{"compound": "beta-CoGa", "system": "+1.5% biaxial strain in the (111) plane", "method": "OFR2", "average volume per atom [A^3/atom]": 11.6, "measured": "unstrained CoGa (Pm-3m): volume 11.98 Å³/atom (diffraction)"}
{"compound": "Ba2CoB2O6", "space_group": "R-3m", "method": "MACE-MPA-0 (machine-learned potential)", "lowest optical-branch frequency at the BZ center (negative for an imaginary mode) [cm⁻¹]": 28.78}
{"compound": "AgCu2Al4", "space_group": "Cmmm", "system": "on the lattice of RhCu2Al4", "method": "HSE", "N(E) within ~0.2 eV of E_F [states/eV per atom]": 0.209}
{"compound": "CdHfN2", "space_group": "P3m1", "method": "SCAN+rVV10", "m_h* (harmonic average over directions) [m0]": 0.383}
{"compound": "IrNi6Au", "space_group": "P4/mmm", "method": "HSE", "net magnetization [μ_B/atom]": 0.84}
{"compound": "MnFeCo6Ga4", "space_group": "I4/mmm", "method": "GGA-PBEsol", "net magnetization [μ_B/atom]": 0.79}
{"compound": "C2Br3N", "space_group": "P21/c", "system": "at 1.5 GPa", "method": "GAM", "remark": "doubtful", "m_h* (harmonic average over directions) [m0]": 2.828}
{"compound": "PbSrPBr", "space_group": "R3m", "method": "rev-vdW-DF2", "CBM effective mass [m0]": 0.26}
{"compound": "In2Al3As4P", "space_group": "I-4m2", "method": "PET-MAD-S 1.6 (machine-learned potential)", "elastic stiffness coefficient c44 [GPa]": 45.77, "ν (Hill average)": 0.272, "H_V (empirical estimate) [GPa]": 5.294, "longitudinal wave speed c_L in a polycrystal [km s⁻¹]": 5.069, "polycrystalline shear wave velocity [km s⁻¹]": 2.838, "Debye temperature from elastic constants [K]": 324.0}
{"compound": "AgCdPS4", "space_group": "I-4", "method": "GGA-PBEsol", "calculated band-gap energy [eV]": 1.92}
{"compound": "PbZnSSe", "space_group": "P63mc", "method": "PBE0", "calculated direct gap E_g,dir [eV]": 2.298}
{"compound": "Hg2PbBi5", "space_group": "Cm", "system": "+0.8% biaxial strain in the (010) plane", "method": "GGA-PBEsol", "unit-cell edge length a [Å]": 9.789, "lattice parameter b [Å]": 8.778, "unit cell dimension c [Å]": 6.962, "theoretical density [g/cc]": 11.71, "mean nearest-neighbour distance [Å]": 3.120, "shortest Hg–neighbor distance in the first coordination shell [Å]": 3.044}
{"compound": "ordered Sn0.1Ge0.1Si0.8", "space_group": "Imm2", "system": "-1% uniaxial strain along [001]", "method": "r²SCAN", "ΔE vs. the undeformed cell [meV/atom]": 0.817, "applied uniaxial stress (σ > 0 for tension) [GPa]": -1.180}
{"compound": "strontium plumbate", "space_group": "Imma", "method": "DFT-LDA", "remark": "doubtful: it includes the strain energy of another functional's geometry", "E_form [eV atom⁻¹]": -2.11, "measured": "SrPbO3 (Pnma): formation enthalpy -949.4 kJ/mol, or -1.968 eV/atom (powder, 298.15 K, isoperibol solution calorimetry in 6M HCl)"}
{"compound": "Ti2WCo6Ni3", "space_group": "R3m", "method": "GGA-PBEsol", "elastic stiffness coefficient c33 [GPa]": 476.2, "elastic stiffness coefficient c44 [GPa]": 111.2, "ν (Hill average)": 0.285, "longitudinal wave speed c_L in a polycrystal [km s⁻¹]": 6.485, "polycrystalline shear wave velocity [km s⁻¹]": 3.556, "Debye temperature from elastic constants [K]": 528.5}
{"compound": "La2Rh3Hg", "space_group": "R-3m", "method": "r²SCAN", "bulk modulus B [GPa]": 121}